Simulation summary

## Al4TeSeS2 (P3m1)
MACE-MPA-0+D3(BJ) (machine-learned potential) results
remark: without LO-TO splitting
ω$_{max}$(Γ): 402 cm^-1

## CsPbFBr$_2$ (P4/mmm, No. 123)
LDA results
remark: doubtful; without LO-TO splitting
ω$_{max}$(Γ): 210 cm^-1

## TaWCu$_6$ (P4/mmm, No. 123)
PET-OMat-S (machine-learned potential) results
remark: without LO-TO splitting
ω$_{max}$(Γ): 245 cm^-1

## SnS$_2$, 2D slab, under an in-plane biaxial strain of +1.5%
PET-MAD-S 1.6 (machine-learned potential) results
remark: without LO-TO splitting
ω$_{max}$(Γ): 358 cm^-1

## BiSbSe$_2$Te (R3m, No. 160)
PBE+D3(BJ) results
remark: without LO-TO splitting
ω$_{max}$(Γ): 177 cm^-1
observed: highest zone-centre phonon 186.6 cm⁻¹ (5 K, polarised Raman scattering)

## PtZnGa$_2$ (P$\bar{3}$m1, No. 164)
PET-OMAD-S (machine-learned potential) results
remark: without LO-TO splitting
ω$_{max}$(Γ): 250 cm^-1

## In$_2$Ga$_3$N$_5$ (R3m, No. 160)
MACE-MPA-0 (machine-learned potential) results
remark: without LO-TO splitting
ω$_{max}$(Γ): 677 cm^-1

## NbSe2, sheet
PET-OMat-S (machine-learned potential) results
remark: without LO-TO splitting
ω$_{max}$(Γ): 283 cm^-1

## CuAu-type InGaAs$_2$, biaxial ε$_∥$ = +1.6%, (001) plane
LDA results
remark: without LO-TO splitting
ω$_{max}$(Γ): 239 cm^-1

## TaNbAs$_2$ (Imm2, No. 44)
r2SCAN results
remark: without LO-TO splitting
ω$_{max}$(Γ): 265 cm^-1

## AlBN$_2$ (R3m, No. 160), [0001] axis strained uniaxially by +0.5%
PBEsol results
remark: without LO-TO splitting
ω$_{max}$(Γ): 1012 cm^-1

## Sn$_4$C$_3$Ge (P$\bar{4}$m2, No. 115)
PET-OMAD-S (machine-learned potential) results
remark: without LO-TO splitting
ω$_{max}$(Γ): 573 cm^-1

## Zn$_5$S$_4$Se (R3m, No. 160)
Stillinger-Weber (force field) results
remark: without LO-TO splitting
ω$_{max}$(Γ): 467 cm^-1

## LiSnO$_3$ (P4mm, No. 99)
SevenNet-0 (machine-learned potential) results
remark: without LO-TO splitting
ω$_{max}$(Γ): 654 cm^-1

## akimotoite (MgSiO$_3$) (R$\bar{3}$, No. 148), [0001] axis strained uniaxially by -2%
PET-OMat-S (machine-learned potential) results
remark: without LO-TO splitting
ω$_{max}$(Γ): 776 cm^-1
observed: unstrained MgSiO3 (R-3): highest zone-centre phonon 802 cm⁻¹ (powder, 293 K, Raman spectroscopy)

## Sn$_3$Si$_5$ (P3m1, No. 156)
GFN1-xTB (tight binding) results
remark: without LO-TO splitting
ω$_{max}$(Γ): 444 cm^-1

## Hf3ZrN4 (Cmmm)
MACE-MPA-0 (machine-learned potential) results
remark: without LO-TO splitting
ω$_{max}$(Γ): 492 cm^-1

## PtAuGe2 (Pnnm)
SevenNet-l3i5 (machine-learned potential) results
remark: without LO-TO splitting
ω$_{max}$(Γ): 212 cm^-1

## zinc-blende InAs (F$\bar{4}$3m, No. 216)
revPBE+D3(BJ) results
remark: without LO-TO splitting
ω$_{max}$(Γ): 216 cm^-1
observed: highest zone-centre phonon 217.4 cm⁻¹ (zincblende, 300 K, polarized micro-Raman)

## MoSSe (P-6m2)
PBE+D3(BJ) results
remark: without LO-TO splitting
ω$_{max}$(Γ): 456 cm^-1
observed: MoSSe (P3m1): highest zone-centre phonon 442 cm⁻¹ (film, 1 layer, 10 K, Raman)

## Hg$_4$SSe$_3$ (Pm, No. 6)
Stillinger-Weber (force field) results
remark: without LO-TO splitting
ω$_{max}$(Γ): 332 cm^-1

## 4H-SiC (P63mc), started as P63mc (form 1)
PBE+D3(BJ) results
remark: without LO-TO splitting
ω$_{max}$(Γ): 917 cm^-1
observed: SiC (3-layer polytype, F-43m): highest zone-centre phonon 795 cm⁻¹ (Raman)

## Ga$_2$SeS (R3m, No. 160)
PBE+D3(BJ) results
remark: without LO-TO splitting
ω$_{max}$(Γ): 340 cm^-1
observed: GaSe0.5S0.5 (alloy, layered hexagonal, P63/mmc): highest zone-centre phonon 340 cm⁻¹ (Raman spectroscopy)

## InScAlN$_3$ (P3m1, No. 156)
PET-MAD-S 1.6 (machine-learned potential) results
remark: without LO-TO splitting
ω$_{max}$(Γ): 791 cm^-1

## chalcopyrite MgSiP$_2$, uniaxially strained by +1.6% along [001], zero transverse strain
PBEsol results
remark: without LO-TO splitting
ω$_{max}$(Γ): 469 cm^-1

## AlAgCu$_2$ (P2/m, No. 10)
PET-OMat-S (machine-learned potential) results
remark: without LO-TO splitting
ω$_{max}$(Γ): 289 cm^-1

## ScAlN2 (P-6m2), on the lattice of GaAlN2
PBE results
remark: without LO-TO splitting
ω$_{max}$(Γ): 841 cm^-1

## MgHg2O3 (Cmc21)
PBEsol results
remark: without LO-TO splitting
ω$_{max}$(Γ): 557 cm^-1

## BaSrTiO$_4$ (I4mm, No. 107)
PBEsol results
remark: without LO-TO splitting
ω$_{max}$(Γ): 548 cm^-1

## WSe$_2$, 2D slab
PBEsol results
remark: without LO-TO splitting
ω$_{max}$(Γ): 308 cm^-1

## zircon-type LuVO$_4$
PBEsol results
remark: without LO-TO splitting
ω$_{max}$(Γ): 905 cm^-1
observed: highest zone-centre phonon 900 cm⁻¹ (single crystal, polarized micro-Raman spectroscopy)

## CoRu$_2$Ni (P$\bar{6}$m2, No. 187)
PET-OMat-S (machine-learned potential) results
remark: without LO-TO splitting
ω$_{max}$(Γ): 273 cm^-1